Calculations on Ba₂TiZrO₆ in Fm3̄m with DFT-LDA yield a theoretical direct gap Eg,dir of 2.296 eV.

Calculations on Sr3HfTi2O9 in P4/mmm with r²SCAN (remark: doubtful) yield a hole conductivity effective mass (directional harmonic mean) of 1.307 m0.

Calculations on ordered Mo₀.₇₅W₀.₂₅O₂ in P2/m with GGA-PBEsol yield a ΔHf of -2.01 eV/atom.

Calculations on tetragonal lead titanium oxide in P4mm (+0.5% biaxial strain in the (001) plane) with GGA-PBEsol yield a hole conductivity effective mass (directional harmonic mean) of 0.471 m0, a strain energy Es of 0.377 meV/atom and an avg. in-plane stress (+ = tension) of 0.766 GPa.

Calculations on YGa4N5 in C2/m with GGA-PBEsol yield a θD from elastic constants of 578.3 K.

With r²SCAN, we obtain for HfTa2N3 in P-3m1 a ΔHf of -1.32 eV/atom.

With GGA-PBE, we obtain for TiSi₂O₆ in C222 (remark: doubtful) an electron effective mass of 3.20 m0.

Calculations on Ta₃V₇Ge₆ in P6̄2m (+1.5% biaxial strain in the (10-10) plane) with GGA-PBE yield an average volume per atom of 15.3 Å³ per atom.

With PET-OMat-S (machine-learned potential), we obtain for β-carborundum (remark: without LO-TO splitting) an ω_max(Γ) of 777 cm-1. Experimentally, SiC (F-43m) has a highest zone-centre phonon of 797.5 cm⁻¹ (3C (zinc blende), 292 K, FTIR reflectance).

Calculations on Pb3Cd3S2Se4 in P4mm (+1.6% biaxial strain in the (110) plane) with rev-vdW-DF2 yield an average volume per atom of 26.9 Å³ per atom.

With GGA-PBEsol, we obtain for WRu₂Al in Fm3̄m an average volume per atom of 14.0 Å³ per atom.

Calculations on Mg₄OSe₃ in R3m with MACE-MPA-0 (machine-learned potential) yield an average volume per atom of 23.3 Å³ per atom.

Calculations on InTaSe₄ in P6̄m2 with rev-vdW-DF2 yield a ΔHf of -0.41 eV/atom.

Calculations on NiAs-type rhodium monotelluride with DFT-LDA (remark: doubtful) yield a Fermi-surface average of vF of 5.064 10⁵ m/s.

Calculations on aluminium niobate in P4̄m2 with r²SCAN yield a ΔHf of -2.94 eV/atom.

With PET-OMAD-S (machine-learned potential), we obtain for Mg4PI5 in P-62m a minimum optical phonon frequency ω_min at the Γ point (imaginary modes negative) of -92.00 cm-1.